{"compound": "tetragonal tungsten monoboride", "method": "HSE06", "bulk elastic modulus [GPa]": 373, "lab value": "bulk modulus = 381 GPa (powder, radial X-ray diffraction in a diamond anvil cell to 36 GPa)"}
{"compound": "spinel CdIn2O4", "space_group": "Fd-3m", "method": "r2SCAN+D3", "calculated minimum direct band gap [eV]": 1.67}
{"compound": "hcp magnesium", "space_group": "P6_3/mmc", "method": "B3LYP", "bulk elastic modulus [GPa]": 35, "lab value": "bulk modulus = 35.7 GPa"}
{"compound": "erbium phosphate", "space_group": "I4_1/amd", "method": "vdW-DF3-opt2", "remark": "without LO-TO splitting", "top zone-centre optical mode [cm-1]": 1035, "lab value": "highest zone-centre phonon = 1060 cm⁻¹ (single crystal, 295 K, polarised Raman scattering)"}
{"compound": "trirutile-type nickel tantalate", "method": "r2SCAN, with HSE06's ε∞", "low-frequency dielectric constant": 29.5, "lab value": "static permittivity = 25 (ceramic, microwave frequency)"}
{"compound": "spinel Sc2CdS4", "system": "on the r2SCAN structure", "method": "GLLB-SC", "calculated minimum direct band gap [eV]": 2.18, "lab value": "optical gap = 2.3 eV (spinel, optical absorption)"}
{"compound": "LiSrAlF6", "space_group": "P-31c", "method": "revPBE+D3", "calculated minimum direct band gap [eV]": 7.68, "lab value": "optical gap = 10.4 eV (optical absorption edge)"}
{"compound": "SnBaS2", "space_group": "P2_1/c", "method": "r2SCAN+D4", "lattice constant a [Å]": 6.116, "lattice parameter b [Å]": 12.219, "lattice parameter c [Å]": 6.281, "unit-cell angle β [°]": 96.82, "lab value": "a = 6.092, b = 12.162, c = 6.246 Å (monoclinic, P21/c setting, powder XRD, on the paper's own axes)"}
{"compound": "thiospinel Rh2CuS4", "method": "BEEF-vdW", "heat of formation [eV per atom]": -0.42}
{"compound": "CoLuC2", "space_group": "Amm2", "method": "HSEsol", "spin moment per Co atom [μ_B]": 0.00}
{"compound": "dimorphite (tetraarsenic trisulfide)", "method": "BEEF-vdW", "heat of formation [eV per atom]": -0.14}
{"compound": "mercuric sulfate", "space_group": "Pmn2_1", "method": "PBE0", "average volume per atom [Å³ per atom]": 13.1, "lab value": "volume = 12.65 Å³/atom (diffraction)"}